Computed values

| Crystal | Space group | experiment | Theory | Remark | Calculated energy band gap [eV] |
|---|---|---|---|---|---|
| Tl2O | P6_3/mmc, No. 194 | - | HSE06+D3 | - | 0.45 |
| CuNbOF4 | C2, No. 5 | - | r²SCAN | - | 0.74 |
| K3Hg6Sn4F23 | C2/m | - | r²SCAN | - | 2.91 |
| Na3Sm2(BO3)3 | Cm, No. 8 | - | HSE | 4f levels left out | 5.71 |
| KBaP | F-43m, No. 216 | - | HSE | - | 1.76 |
| KCuZrS3 | Cmcm, No. 63 | optical gap = 1.4 eV (at an unstated temperature, by diffuse reflectance, on a powder) | HSE | - | 1.49 |
| Ba3Ir2H12 | P-3m1, No. 164 | - | HSE | - | 4.43 |
| InGaBr4 | Pnna | - | r2SCAN+rVV10 | - | 2.65 |
| TaI5 | Pnma, No. 62 | - | HSE | - | 1.66 |
| Tl2MgBr2Cl2 | I4/mmm, No. 139 | - | DD-r2SCANH with spin-orbit coupling | - | 5.04 |
| LiSnBr3 | P63 | - | DD-r2SCANH with spin-orbit coupling | - | 3.66 |
| Cs2PdAs2 | Cmcm, No. 63 | - | r2SCAN+rVV10 | - | 0.97 |
| orthorhombic SiP2 | Pbam | optical gap = 1.89 eV (300 K, optical absorption) | r²SCAN | - | 1.55 |
| CsTaO2F2 | P4/mmm | - | HSE | - | 3.47 |
| Tl6TeS2 | P31m, No. 157 | - | r2SCAN+rVV10 | - | 1.06 |
| Na2S | R3m, No. 160 | - | r²SCAN | - | 2.89 |
| In3AsTe2Br2 | P3m1, No. 156 | - | HSE | - | 1.66 |
| TlP | P63mc | - | HSE | - | 0.00 |
| Ba2BiSbO6 | Fm-3m | - | HSE | - | 2.75 |
| LiIO2F2 | P21 | - | HSE | - | 5.98 |
| BeThN2 | I-42d | - | HSE | - | 2.20 |
| PtZrSe4 | P-3m1, No. 164 | - | HSE | - | 0.49 |
| RbInH4 | I4_1/a, No. 88 | - | HSE | - | 5.14 |
| Se5S | P2/c, No. 13 | - | HSE | - | 0.93 |
| Rb2CuTaSe4 | Fddd, No. 70 | - | HSE | - | 2.39 |
| SrSnN2 | I-42d, No. 122 | - | HSE | - | 2.18 |
| TlPb2Nb3O10 | Pmc2_1, No. 26 | - | DD-r2SCANH with spin-orbit coupling | - | 3.27 |
| BeInGaSe4 | I-4, No. 82 | - | r²SCAN | - | 2.02 |
| In3I2Cl | C2/m, No. 12 | - | DD-RSH-CAM with spin-orbit coupling | - | 1.33 |
| KLiTe | P4/nmm, No. 129 | - | HSE | - | 3.28 |
| KBa2NH2 | R-3m, No. 166 | - | G0W0 with spin-orbit coupling | - | 2.79 |
| K2PdH5 | P4/mmm | - | r²SCAN | - | 0.00 |